DFT results

When SnIn₂S₅ in P1, no. 1 is calculated with HISS, the calculated bandgap is 3.08 eV.
We ran DFT-PBEsol on TiBaN₂ in I-42d, no. 122 and found that its calculated bandgap is 1.79 eV.
We ran PBE0 on Al₂Sc₂Y₃N₇ in R-3m, no. 166 and found that its calculated bandgap is 1.76 eV.
We ran DFT-HSE06 on Sc₂TeSe in P-6m2, no. 187 (uniaxial strain ∥ [0001]: +4.5%) and found that its calculated bandgap is 0.00 eV.
We ran DFT-HSE06 on YAlO3 in R-3c and found that its calculated bandgap is 6.81 eV.
When ZnScAlSe3Te in P1 (on the lattice of ZnGaAlSe3Te) is calculated with GW (G0W0 from r²SCAN), the calculated bandgap is 2.75 eV.
When FeSi-type RuGe ([110] axis strained by +1%, remaining dimensions unchanged) is calculated with DFT-PBEsol (remark: doubtful: the gap is so narrow that the bands may be crossed or inverted), the calculated bandgap is 0.12 eV. In the lab, unstrained RuGe (B20 cubic, P213) shows a band gap of 0.15 eV (ceramic, electrical resistivity).
We ran DFT-r2SCAN on PtCo₃Si₄ in R3, no. 146 and found that its calculated bandgap is 0.00 eV.
We ran WC on ZnIr₂Zr in P4/mmm, no. 123 (-0.75% isotropic strain within the (110) plane) and found that its calculated bandgap is 0.00 eV.
We ran DFT (LDA) on CdPbSeTe in P3m1 and found that its calculated bandgap is 0.00 eV.
When Li₂CsP in R-3m, no. 166 is calculated with DD-r²SCANH, the calculated bandgap is 1.73 eV.
We ran DFT (LDA) on magnesium cyanamide in P6₃/mmc, no. 194 (+1.5% [1-100]/[11-20] shear strain) and found that its calculated bandgap is 3.46 eV.
When GeSi₃ in Cmcm, no. 63 is calculated with evGW@r²SCAN, the calculated bandgap is 1.13 eV.
When Rh₂TaB₄ in Immm, no. 71 (uniaxial strain ∥ [001]: -0.75%) is calculated with DFT-PBEsol, the calculated bandgap is 0.00 eV.
We ran DFT-r2SCAN on L12 trinickel silicide (uniaxial strain ∥ [110]: -1%) and found that its calculated bandgap is 0.00 eV. As measured, unstrained Ni3Si (Pm-3m) has a band gap of 0 eV (metallic, no gap).
We ran DFT-HSE06 on Ca4BiTe2Cl in I4/mmm and found that its calculated bandgap is 1.82 eV.